We ran PBE on In3Ga4AlP8 [Pm] and found that its lattice constant a is 6.964 Å, its lattice constant b is 4.008 Å and its lattice constant c is 13.29 Å.
When Ni2GaBi [Pmc21] is calculated with PBEsol, the lattice constant a is 3.700 Å, the lattice constant b is 6.007 Å, the lattice constant c is 5.710 Å, the density is 10.36 g/cm³, the mean distance to the nearest neighbour is 2.448 Å and the shortest distance between two atoms is 2.371 Å.
We ran PBE on a zirconium atom occupying a titanium lattice site in cubic TiTa3C4 [Pm-3m, no. 221] (1 in 4) and found that its lattice constant a is 4.468 Å, its mean distance from the doped site to its 6 nearest neighbours is 2.287 Å and its change in volume per atom is 1.345 %.
We ran r2SCAN on trigonal Zn5CdS3Se3 [P3m1, no. 156] and found that its lattice constant a is 3.946 Å and its lattice constant c is 19.59 Å.
In the lab, NbSi2 (P6222) shows a = 4.785, c = 6.576 Å (CrSi2 type (C40), X-ray diffraction). We ran PBE on C40 niobium disilicide [P6222, no. 180] and found that its lattice constant a is 4.812 Å and its lattice constant c is 6.612 Å.
When Nb substituting for Se in glaserite-type K3NaSe2O8 [P-3m1] (1 in 6) is calculated with r2SCAN, the lattice constant a is 5.881 Å, the lattice constant c is 7.544 Å, the mean distance from the doped site to its 4 nearest neighbours is 1.845 Å and the change in volume per atom is 2.317 %.
We ran PBEsol on Ti2PdZn [P4/mmm] (under +2% of biaxial strain in the (001) plane) and found that its lattice constant a is 3.263 Å and its lattice constant c is 5.717 Å.
When trigonal Al3CuPt [P-3m1, no. 164] is calculated with PBE, the lattice constant a is 4.240 Å and the lattice constant c is 10.13 Å.
When rhombohedral Zr3Si3N8 [R3, no. 146] is calculated with r2SCAN, the lattice constant a is 9.245 Å and the lattice constant c is 6.715 Å.
We ran r2SCAN on ScAlN2 [Cm] and found that its lattice constant a is 10.04 Å, its lattice constant b is 3.022 Å and its lattice constant c is 8.683 Å.
We ran r2SCAN on a zinc atom occupying an aluminum lattice site (site 2 of 2) in rhombohedral Al3Sc4N7 [R-3m, no. 166] (16.7% Zn) and found that its lattice constant a is 3.082 Å, its lattice constant c is 52.23 Å, its mean distance from the doped site to its 6 nearest neighbours is 2.202 Å and its change in volume per atom is 1.435 %.
We ran PBEsol on a fluorine atom occupying an oxygen lattice site (site 2 of 3) in orthorhombic TiGe3O8 [Cmmm, no. 65] (1 in 16) and found that its lattice constant a is 6.234 Å, its lattice constant b is 6.446 Å, its lattice constant c is 5.904 Å, its mean distance from the doped site to its 3 nearest neighbours is 2.094 Å and its change in volume per atom is 1.466 %.
We ran PBEsol on a boron atom occupying a silicon lattice site (site 2 of 2) in alpha-silicon nitride [P31c, no. 159] (1 in 12) and found that its lattice constant a is 7.731 Å, its lattice constant c is 5.569 Å, its mean distance from the doped site to its 4 nearest neighbours is 1.599 Å and its change in volume per atom is -2.820 %.
We ran PBEsol on monoclinic ordered Ga0.6Al0.4P0.8As0.2 [Cm, no. 8] and found that its lattice constant a is 12.89 Å, its lattice constant b is 3.888 Å and its lattice constant c is 9.515 Å.
When trigonal ordered In0.5Ga0.5P [P3m1, no. 156] is calculated with PBEsol, the lattice constant a is 7.985 Å and the lattice constant c is 6.554 Å.
We ran PBEsol on a tellurium atom occupying an iodine lattice site in rhombohedral cesium dichloroiodide [R-3m, no. 166] (1 in 8) and found that its lattice constant a is 6.198 Å, its lattice constant c is 12.25 Å, its mean distance from the doped site to its 2 nearest neighbours is 2.557 Å and its change in volume per atom is -0.607 %.
When a tin atom occupying an indium lattice site in monoclinic BiIn2Ag3O6 [C2/m, no. 12] (1 in 6) is calculated with PBEsol, the lattice constant a is 5.873 Å, the lattice constant b is 10.18 Å, the lattice constant c is 6.634 Å, the mean distance from the doped site to its 6 nearest neighbours is 2.113 Å and the change in volume per atom is 0.613 %.
When Pt substituting for Cu in CuSrH3 [Pm-3m] (1 in 8) is calculated with PBEsol, the lattice constant a is 3.734 Å, the mean distance from the doped site to its 6 nearest neighbours is 1.890 Å and the change in volume per atom is 2.251 %.
We ran PBE on a carbon atom occupying a nitrogen lattice site (site 2 of 8) in monoclinic ordered Si2.5Ge0.5N4 [Pm, no. 6] (1 in 16) and found that its lattice constant a is 7.812 Å, its lattice constant b is 2.960 Å, its lattice constant c is 7.832 Å, its mean distance from the doped site to its 3 nearest neighbours is 1.831 Å and its change in volume per atom is 1.446 %.
When an antimony atom occupying a silicon lattice site (12-fold site) in C49-titanium disilicide (25% Sb) is calculated with r2SCAN, the lattice constant a is 3.626 Å, the lattice constant b is 15.05 Å, the lattice constant c is 3.607 Å, the mean distance from the doped site to its 12 nearest neighbours is 3.098 Å and the change in volume per atom is 15.62 %.
Experimentally, CaSi (Cmcm) has a = 4.59, b = 10.795, c = 3.91 Å (diffraction, on the paper's own axes). When CrB-type calcium monosilicide is calculated with PBEsol, the lattice constant a is 4.479 Å, the lattice constant b is 10.66 Å and the lattice constant c is 3.865 Å.
When tetragonal ThSiS [I4/mmm, no. 139] is calculated with r2SCAN, the lattice constant a is 3.912 Å and the lattice constant c is 17.21 Å.
We ran PBE on tetragonal ordered PbHf0.5Ti0.5O3 [I4mm, no. 107] and found that its lattice constant a is 5.697 Å and its lattice constant c is 8.543 Å.
We ran PBE on tetragonal CuRbTe [P4/nmm, no. 129] (under +1% of biaxial strain in the (001) plane) and found that its lattice constant a is 4.769 Å and its lattice constant c is 8.068 Å.